Calculated properties

* trigonal ditantalum silicide (Ta2Si) in #164, (10-10)-plane biaxial strain: -2%: PBEsol cell volume per atom 17.0 Å3/atom
* trigonal Ta2Sn2S7Se in #156, +0.75% [11-20] uniaxial strain: r2SCAN+D3(BJ) cell volume per atom 21.6 Å3/atom
* monoclinic HgBeZn2S2Se2 in #3: LDA cell volume per atom 20.2 Å3/atom
* tetragonal In2Al2SbAs3 in #115, +1.5% [001] uniaxial strain: PBEsol cell volume per atom 26.9 Å3/atom
* LaYCN2O2 in P3m1, at 20 GPa: HISS+SOC cell volume per atom 13.3 Å3/atom
* triclinic MgBeSn2P2As2 in #1: HSE06 cell volume per atom 23.4 Å3/atom
* rhombohedral CdZn4Se5 in #160: Stillinger-Weber (force field) cell volume per atom 23.7 Å3/atom
* 1T-ZrTe2 in P-3m1: LDA cell volume per atom 28.5 Å3/atom
* β-Y2Si2O7 in C2/m: r2SCAN+D3(BJ) cell volume per atom 12.9 Å3/atom [experimental value: volume 12.91 Å³/atom (100 K, diffraction)]
* cubic ScNi4Cu in #216: HSE06 cell volume per atom 12.3 Å3/atom
* rhombohedral ScAlPAs in #160, (11-20)-plane biaxial strain: -1%: PET-MAD-S 1.6 (machine-learned potential) cell volume per atom 24.2 Å3/atom
* CoPd2Al3 in P-3m1: LAK cell volume per atom 13.8 Å3/atom